DFT results

r²SCAN+D3(BJ) gives SnWS3Se [R3m] a formation energy per atom of -0.46 eV per atom.
HSE06+D3 predicts that triclinic C<sub>10</sub>H<sub>6</sub>Te<sub>2</sub> [P-1] ((001) biaxial strain, ε = -1.2%) has a unit cell dimension a of 5.742 Å, a lattice parameter b of 8.040 Å, a c-axis lattice parameter of 10.44 Å, a D<sub>calc</sub> of 2.725 g cm⁻³, a mean distance to the closest neighbouring atom of 1.260 Å and a shortest bond length from H to its first coordination sphere of 1.081 Å.
r²SCAN+D3(BJ) predicts that tetragonal SnMgO<sub>2</sub> [I4mm] has a Voigt–Reuss–Hill shear modulus of 27.01 GPa, a Young's modulus (Voigt–Reuss–Hill average) of 72.35 GPa, an elastic modulus C<sub>11</sub> of 125.9 GPa, an elastic modulus C<sub>12</sub> of 115.1 GPa and an elastic modulus C<sub>13</sub> of 34.12 GPa.
GGA-PBEsol gives trigonal Ag<sub>2</sub>YbP<sub>2</sub> [P-3m1] an average DOS within approximately ±0.2 eV of the Fermi level of 0.907 states/eV per atom, a Voigt–Reuss–Hill shear modulus of 36.47 GPa, a Young's modulus (Voigt–Reuss–Hill average) of 96.32 GPa, an elastic modulus C<sub>11</sub> of 140.6 GPa, an elastic modulus C<sub>12</sub> of 61.53 GPa and an elastic modulus C<sub>13</sub> of 69.93 GPa.
r²SCAN predicts that tetragonal Ga<sub>5</sub>CoFe<sub>4</sub> [P4/mmm] has an average DOS within approximately ±0.2 eV of the Fermi level of 0.859 states/eV per atom, a DOS spin polarization near E<sub>F</sub> of -53.45 % and a largest single-site spin moment (m<sub>max</sub>) of 2.205 μ_B.
DFT-LDA gives tetragonal Cu<sub>3</sub>BaSi [P4/nmm] (remark: doubtful: it includes the strain energy of another functional's geometry) a formation energy per atom of -0.13 eV per atom.
GFN1-xTB (tight binding) gives orthorhombic ZrS<sub>3</sub> [Cmcm] (ε_[001] = +0.5%, uniaxial) (remark: doubtful: it relaxed to a cell whose proportions differ from the given one's by over 8%) a theoretical direct gap E<sub>g</sub>,dir of 1.072 eV. Experimentally, unstrained ZrS3 (ZrSe3 type, P21/m) has a smallest direct gap of 2.57 eV (single crystal, E perpendicular to b, optical absorption).
GGA-PBEsol gives 3R-AlCuO<sub>2</sub> a volume of 9.9 Å^3/atom. As measured, AlCuO2 (R-3m) has a volume of 10.04 Å³/atom (diffraction).